[r²SCAN] half-Heusler LaPdBi: calculated smallest valence-to-conduction band separation at the same k-point = 0.62 eV
[HSE06] monoclinic NiAsP in Cc: calculated smallest valence-to-conduction band separation at the same k-point = 1.47 eV
[r²SCAN] Li2TlSb in Fm-3m: calculated smallest valence-to-conduction band separation at the same k-point = 0.53 eV
[HSE06+D3] orthorhombic RbCdSb in Pnma: calculated smallest valence-to-conduction band separation at the same k-point = 0.84 eV, density = 5.97 g/cc
[HSE06] CsNdHgSe3 in Cmcm (remark: 4f levels left out): calculated smallest valence-to-conduction band separation at the same k-point = 2.26 eV
[HSE06] Hg2PdF4 in Immm: calculated smallest valence-to-conduction band separation at the same k-point = 2.92 eV
[HSE06] NaAlO2 in Pbca: calculated smallest valence-to-conduction band separation at the same k-point = 5.76 eV
[HSE06] RhSbS in P213: calculated smallest valence-to-conduction band separation at the same k-point = 1.83 eV
[HSE06] trigonal CsInMo2O8 in P-3: calculated smallest valence-to-conduction band separation at the same k-point = 5.71 eV
[HSE06+D3] ZrCl2 in P-6m2: calculated smallest valence-to-conduction band separation at the same k-point = 2.19 eV, density = 4.11 g/cc, E_hull (compound itself excluded from the hull) = 24 meV per atom
[r2SCANh] tetragonal Sr2GaNbO6 in I4/m: calculated smallest valence-to-conduction band separation at the same k-point = 4.80 eV, density = 5.92 g/cc; vs experiment: band gap 3.8 eV (powder, diffuse reflectance)
[HSE06] monoclinic BeSi2CN2 in Cm: calculated smallest valence-to-conduction band separation at the same k-point = 3.11 eV
[HSE06] orthorhombic TlBi3O4Cl2 in Amm2: calculated smallest valence-to-conduction band separation at the same k-point = 2.90 eV
[HSE06] orthorhombic Cs2BiBr5 in Pnma: calculated smallest valence-to-conduction band separation at the same k-point = 3.88 eV
[r²SCAN] RbH4Cl5 in I-4: calculated smallest valence-to-conduction band separation at the same k-point = 6.24 eV
[HSE06+D3] Cd2PI in Pmc21: calculated smallest valence-to-conduction band separation at the same k-point = 2.30 eV, density = 5.24 g/cc, E_hull (compound itself excluded from the hull) = 38 meV per atom
[HSE06] tetragonal tribarium silicate in I4/mcm: calculated smallest valence-to-conduction band separation at the same k-point = 5.00 eV
[HSE06] monoclinic Sr3Ga2TiO8 in Pm: calculated smallest valence-to-conduction band separation at the same k-point = 4.55 eV
[HSE06] orthorhombic LaSeCl in Pnma: calculated smallest valence-to-conduction band separation at the same k-point = 3.60 eV
[HSE06] rhombohedral silicon disulfide in R3: calculated smallest valence-to-conduction band separation at the same k-point = 4.45 eV
[HSE06] trigonal cesium hydroxide in P3m1: calculated smallest valence-to-conduction band separation at the same k-point = 5.14 eV
[HSE06] LiInSi2As4 in I-4: calculated smallest valence-to-conduction band separation at the same k-point = 1.77 eV
[HSE06] monoclinic Mg2WRe2O12 in C2/c: calculated smallest valence-to-conduction band separation at the same k-point = 4.55 eV
[r2SCAN+rVV10] rhombohedral Sn2TeCl2 in R-3m: calculated smallest valence-to-conduction band separation at the same k-point = 1.56 eV
[HSE06] rhombohedral lithium bifluoride in R-3m: calculated smallest valence-to-conduction band separation at the same k-point = 10.72 eV
[HSE06] rhombohedral molybdenum trioxide in R3c: calculated smallest valence-to-conduction band separation at the same k-point = 3.88 eV; vs experiment: MoO3 (orthorhombic alpha-MoO3, Pnma): smallest direct gap 3.2 eV (nanostructure, diffuse reflectance spectroscopy)
[HSE06] trigonal CaMg5Sb2As2 in P-3m1: calculated smallest valence-to-conduction band separation at the same k-point = 1.88 eV
[HSE06] orthorhombic ZnGa2As2PH3S in Cmc21: calculated smallest valence-to-conduction band separation at the same k-point = 2.35 eV, density = 3.77 g/cc
[HSE06] orthorhombic AgMgAuO4 in Imma: calculated smallest valence-to-conduction band separation at the same k-point = 2.55 eV
[HSE06] CsAg3Te2 in C2/m: calculated smallest valence-to-conduction band separation at the same k-point = 1.09 eV
[HSE06] hexagonal BaCuAs in P63/mmc: calculated smallest valence-to-conduction band separation at the same k-point = 0.87 eV, density = 6.02 g/cc, E_hull (compound itself excluded from the hull) = -86 meV per atom
[HSE06] anti-Ruddlesden-Popper Sr4Sb2O in I4/mmm: calculated smallest valence-to-conduction band separation at the same k-point = 1.71 eV